Calculated properties

In experiments on Bi7O5F11 (C2), the volume is 14.85 Å³/atom (293 K, diffraction). Bi7O5F11 (C2) was studied in HSE06 (remark: it relaxed far from the starting structure), where its mean atomic volume equals 15.2 Å3/atom.